First-principles data

crystal	space group	system	experiment	theory	remark	result
ordered In0.25Ga0.75N(100) surface	I-42m, tetragonal	thickness t = 4.6 Å	In0.25Ga0.75N (alloy, P63mc): band gap 2.55 eV (film, 105 nm, 295 K, optical transmission)	HISS	-	calculated band gap 1.61 eV
MnTiF6	Fm-3m, cubic	Cl(F) defect, substituted fraction x = 1/24	-	DD-RSH-CAM	-	calculated max. energy gap near E_F 7.274 eV; calculated occupied-unoccupied gap 7.274 eV; cell spin magnetic moment 20 μB; largest on-site spin moment 4.552 μB
TaWMo2N4	C2, monoclinic	V(Mo)^× defect (site 1 of 2), 24-site supercell	-	r2SCAN+SOC	-	D(E) averaged from about 0.4 eV below to about 0.4 eV above E_F 0.325 states/eV per atom
Y3AlC3	Pmma, orthorhombic	Ga(Al) defect, substituted fraction x = 1/4	-	DFT (PBEsol)	-	D(E) averaged from about 0.4 eV below to about 0.4 eV above E_F 0.311 states/eV per atom
Pd8AuSn6	R-3	neutral Sn vacancy, 30-atom cell	-	DFT (PBEsol)	-	D(E) averaged from about 0.4 eV below to about 0.4 eV above E_F 0.433 states/eV per atom
Sc2InAlN4	R3m, rhombohedral	-	-	DFT (r2SCAN)	-	cell parameter a 3.140 Å; length of lattice vector c 30.69 Å
Ni7Cu2(10-10) surface	P-62m, hexagonal	thickness t = 17.6 Å	-	hybrid DFT (HSE06)	doubtful	vacuum work function 4.25 eV
Ca4LuB3O10	Cm	Ge substituting for B (site 2 of 2), 1 in 6	-	rev-vdW-DF2	-	calculated max. energy gap near E_F 1.633 eV; calculated occupied-unoccupied gap 0.395 eV
Rb2TiBr4I2	C2/m, monoclinic	-	-	hybrid DFT (HSE06)	-	cell volume per atom 37.3 Å^3/atom
Na6AsBi(11-20) surface	P-6m2, hexagonal	thickness t = 10.5 Å	-	HISS	-	electron affinity (EA) 2.84 eV
Ta5CdS12	P-62m, hexagonal	near configuration	-	r2SCAN+D3(BJ)	-	D(E) averaged from about 0.4 eV below to about 0.4 eV above E_F 0.504 states/eV per atom
La2Rh4GaSn3	P-4m2	neutral Ga-on-La antisite, 30-atom cell	-	DFT (r2SCAN)	-	avg. 1NN radial relaxation around the defect (+ outward, − inward) -0.068 Å; largest displacement of a host atom 1.592 Å
Au2Cu(001) surface	Pnma, orthorhombic	thickness t = 8.3 Å	-	DFT (PBEsol)	-	mean nearest-neighbor separation 2.653 Å; z_max − z_min of the slab's atomic positions 6.788 Å; shortest interatomic distance d_min 2.620 Å
Bi2S3O12	C2/c, monoclinic	P(O) defect (site 3 of 6), substituted fraction x = 1/24	-	DFT (LDA)	-	cell spin magnetic moment 1 μB; largest on-site spin moment 0.743 μB
Ga3AlAs2Sb2	P1	Ge substituting for Ga (site 2 of 3), 1 in 12	-	DFT (r2SCAN)	-	cell parameter a 4.197 Å; lattice constant b 7.270 Å; length of lattice vector c 7.280 Å; average distance from the impurity site to the 4 nearest atoms 2.591 Å; volumetric strain based on volume per atom 0.779 %
Pb3S2Se(010) surface	C2/c, monoclinic	thickness t = 6.3 Å	-	DFT (PBEsol)	-	surface energy per unit area 0.60 J m⁻²
β-OsP4	-	S(P) defect (site 4 of 6), substituted fraction x = 1/36	-	revM06	-	calculated occupied-unoccupied gap 2.490 eV; cell spin magnetic moment 1 μB; largest on-site spin moment 0.263 μB
Cu3Au-type TiIr3(111) surface	-	thickness t = 11.1 Å	-	DFT (PBEsol)	-	D(E) averaged from about 0.2 eV below to about 0.2 eV above E_F 1.010 states/eV per atom
Mo2C	P-31m, trigonal	-	-	rVV10	-	D(E) averaged from about 0.4 eV below to about 0.4 eV above E_F 0.644 states/eV per atom
RaN2	C2/c, monoclinic	-	-	DFT (r2SCAN)	-	D(E) averaged from about 0.2 eV below to about 0.2 eV above E_F 0.585 states/eV per atom
IrNi5(010) surface	Amm2, orthorhombic	thickness t = 3.8 Å	-	DFT (r2SCAN)	-	surface energy per unit area 2.43 J m⁻²
IrSn	P-3m1, trigonal	Lu(Sn) defect, substituted fraction x = 1/18	-	optB88-vdW	doubtful: it includes the strain energy of another functional's geometry	substitution energy E_sub -1.45 eV
Pt2Se3Te	P2/m	sheet, 2 layers	-	DFT (r2SCAN)	-	vacuum work function 4.98 eV
MgCuP(001) surface	P4/nmm, tetragonal	thickness t = 18.3 Å	-	DFT (LDA)	-	electron affinity (EA) 3.18 eV
GaAl5PAs5	Pmm2, orthorhombic	V(As)^× defect (site 3 of 5), vs. pure elements, 24 atoms/cell	-	hybrid DFT (HSE06)	doubtful: it includes the strain energy of another functional's geometry	ΔE_f 4.25 eV
Hf2TiRu6Fe3C3	C2/m, monoclinic	-	-	DFT (r2SCAN)	-	crystal density 10.84 g/cm³; mean nearest-neighbor separation 2.121 Å; cell parameter a 9.523 Å; lattice constant b 5.707 Å; length of lattice vector c 6.860 Å; angle between the a and c axes of the conventional cell 93.12 deg
FeCo2Ni2	R-3m	-	-	DFT (PBEsol)	-	magnetic moment 1.39 Bohr magnetons per atom
Bi4Ta2O11	P-1, triclinic	Cd(Bi) defect (site 3 of 4), substituted fraction x = 1/8	-	SCAN	doubtful: it includes the strain energy of another functional's geometry	substitution energy E_sub 0.69 eV
Mg2CdHgSe4	P1	Ga substituting for Hg, 1 in 4	-	DFT (r2SCAN)	-	calculated max. energy gap near E_F 1.465 eV; calculated occupied-unoccupied gap 0.000 eV
Pb3SnSe3Te	Amm2, orthorhombic	V(Pb)^× defect (next to 5 Se and 1 Te), vs. pure elements, 32 atoms/cell	-	PET-MAD-S 1.6 (machine-learned potential)	-	ΔE_f 1.07 eV
Ta2W2MoS10	-	Ta(W)^× defect (site 1 of 2) in a sheet, vs. pure elements, 30 atoms/cell	-	PET-OMat-S (machine-learned potential)	-	ΔE_f -0.63 eV
RuCo2Ni2Al5	P4mm, tetragonal	-	-	PBEsol+DMFT	-	maximum dynamically screened moment of a d shell in the paramagnetic state 0.272 μB; largest equal-time local magnetic moment of any d shell 1.354 μB; quasiparticle mass enhancement 1.379